Within DFT-PBEsol, orthorhombic Pt₃Si (001) (#62) (13.8 Å slab) is found to have a workfunction of 5.04 eV.
orthorhombic LuInO₃ (001) (#62) (10.8 Å slab) was studied in DFT-PBEsol, where its calculated Eg^dir equals 1.634 eV.
Within HSE12s, NiAl7 (Fm-3m) is found to have a near-Fermi-level density of states (DOS, window half-width ≈ 0.4 eV) of 0.357 states/eV per atom.
monoclinic HfZrN (#10) was studied in DFT (LDA) (remark: doubtful: it includes the strain energy of another functional's geometry), where its mixing enthalpy with respect to P3̄m1 Hf₂N and P3̄m1 Zr₂N equals 0.589 meV/atom.
Within r2SCAN+rVV10, rhombohedral IrNi₃GeSi₃ (#146) is found to have a near-Fermi-level density of states (DOS, window half-width ≈ 0.4 eV) of 0.307 states/eV per atom.
Within DFT-PBEsol, H substituting for O (site 1 of 3) in K2S2O5 (P21/m) (1 in 20) is found to have a total spin magnetic moment of the cell of 1 μ_B and a highest spin magnetic moment among all atomic sites of 0.158 μ_B.
Within vdW-DF2, orthorhombic HfZrSn (#62) is found to have a near-Fermi-level density of states (DOS, window half-width ≈ 0.4 eV) of 0.839 states/eV per atom.
Substitutional S on the Se site (site 2 of 3) in a sheet of Hf₂PtSe₃Te₃ (substituted fraction x = 1/9) was studied in HISS+SOC, where its calculated largest energy gap near the Fermi level equals 0.922 eV and its calculated electronic gap between occupied and empty levels equals 0.922 eV.
monoclinic CrP₂ (100) (#12) (17.6 Å slab) was studied in DFT (LDA), where its workfunction equals 4.85 eV.
Within HISS+SOC, monoclinic ordered In₀.₂Ga₀.₆Al₀.₂Sb (010) (#8) (4.4 Å slab) is found to have a calculated Eg^dir of 1.933 eV.
As measured, KLaS2 (R-3m) has a band gap of 3.82 eV (doped, band edge in photoluminescence excitation). Y substituting for La in KLaS2 (R-3m) (1 in 7) was studied in hybrid DFT (HSE06), where its calculated largest energy gap near the Fermi level equals 3.489 eV and its calculated electronic gap between occupied and empty levels equals 3.489 eV.
Within r2SCAN+D4, Cs3CdBr5 (I4/mcm) is found to have a calculated largest energy gap near the Fermi level of 3.694 eV and a calculated electronic gap between occupied and empty levels of 3.694 eV.